DFT results

| formula | symmetry | case | lab value | method | remark | computed minimum vertical band gap [eV] |
|---|---|---|---|---|---|---|
| BeIBr | Ima2 | biaxially strained by -1.2% in the (001) plane | - | r²SCAN+D3(BJ) | - | 4.984 |
| S | P3221 | -0.75% biaxial strain in the (0001) plane | - | r²SCAN+D4 | - | 2.386 |
| CsLu₂CAs | P4mm | - | - | HSE06@PBE | - | 1.664 |
| ordered Sn₀.₂₅Ge₀.₂₅Si₀.₅O₂ | C2/m | - | - | HSE06@PBE | - | 4.511 |
| ordered BaZr₀.₅Ti₀.₅O₃ | Fm3̄m | - | - | HSEsol | - | 3.709 |
| wurtzite magnesium telluride | P6₃mc | (0001) in-plane biaxial strain of -4.5%, no out-of-plane cell relaxation | unstrained MgTe (β, wurtzite, P63mc): band gap = 3.49 eV (direct) | DFT (PBE) | - | 2.641 |
| β-tridymite silica | P6₃/mmc | -2.4% [112̄0] uniaxial strain | unstrained SiO2 (P42/mnm): optical gap = 8.75 eV (single crystal, 290 K, optical absorption threshold) | PBE0@PBE | - | 7.901 |
| ST12 germanium | - | - | - | DFT-LDA | - | 0.198 |
| ordered Ge₀.₉Si₀.₁ | I4̄m2 | biaxially strained by +1.2% in the (001) plane | - | r2SCAN meta-GGA | - | 0.394 |
| ordered W₀.₅Mo₀.₅S₁.₅Se₀.₅ | Cm | biaxially strained by -1.5% in the (100) plane | - | GFN1-xTB (tight binding) | doubtful: it relaxed to a cell whose proportions differ from the given one's by over 8% | 1.477 |
| 4H-tin disulfide | P6₃mc | biaxially strained by +0.8% in the (0001) plane | unstrained SnS2 (P-3m1): smallest direct gap = 2.88 eV (optical measurement) | HSE06 hybrid DFT | - | 2.256 |
| AuAlAsI | R3m | biaxially strained by +1.6% in the (0001) plane | - | HSE06@PBE | - | 1.619 |
| ferruccite (sodium tetrafluoroborate) | Cmcm | (001) in-plane biaxial strain of +2%, no out-of-plane cell relaxation | - | DFT (PBEsol) | - | 7.806 |
| K5NaSe3 | P-62m | on the lattice of K5AgSe3 | - | HSE06 hybrid DFT | - | 2.131 |
| NaBiSn₂O₆ | P4/mmm | - | - | DFT (PBEsol) | - | 2.773 |
| ordered CdS₀.₅Se₀.₅ | P3m1 | - | - | PBE0 | - | 2.455 |
| 1T-SnSe2 | P-3m1 | -1.5% biaxial strain in the (0001) plane | unstrained SnSe2 (P-3m1): smallest direct gap = 1.62 eV (optical measurement) | HSE06@PBE | - | 1.758 |
| ordered Sn₀.₂₅Si₀.₇₅O₂ | C2/m | - | - | HSEsol | - | 4.903 |
| ordered KBeAs₀.₅Sb₀.₅ | P6̄m2 | - | - | RPBE | - | 0.884 |
| ordered GeS₀.₂₅Se₀.₂₅Te₀.₅ | Pm | biaxially strained by -2% in the (001) plane | - | GW (G0W0 from PBE) | - | 0.660 |
| LaLuAl₂O₆ | I4̄2m | - | - | r2SCAN meta-GGA | - | 4.382 |
| Tl₄O₃ | - | 2D sheet | - | vdW-DF-cx | - | 1.271 |
| zinc-blende silver iodide | - | initially I4̄m2 | band gap = 2.8 eV (zincblende) | DFT (PBE) | - | 1.335 |
| NaNO3 | R3m | - | - | r2SCAN meta-GGA | - | 3.095 |
| cubic barium titanate | Pm3̄m | - | band gap = 3.41 eV (thermal gap from high-temperature equilibrium conductivity (above 600 C), conductivity minimum vs PO2) | r2SCAN meta-GGA | - | 2.283 |
| AlB₇N₈ | Cmm2 | - | - | HSE06@PBE | - | 5.301 |
| Ga₅AlN₆ | Cm | -2.4% [010] uniaxial strain | - | HSE06@PBE | - | 3.265 |
| B1 sodium bromide | - | biaxially strained by -1.2% in the (001) plane | unstrained NaBr (NaCl structure, Fm-3m): band gap = 7.5 eV (approximate value) | GW (G0W0 from PBE) | - | 6.803 |
| BAlP₂ | R3m | - | - | DFT (PBE) | - | 1.493 |
| ordered In₀.₇₅Ga₀.₂₅Se₀.₇₅S₀.₂₅ | P3m1 | biaxially strained by -2% in the (0001) plane | - | HSE06 hybrid DFT | - | 1.594 |
| ordered Mg₀.₅Cd₀.₂₅Zn₀.₂₅S | Pm | - | - | HSE06@PBE | - | 3.201 |
| SnZnS₂ | Cm | - | - | HSE06@PBE | - | 2.076 |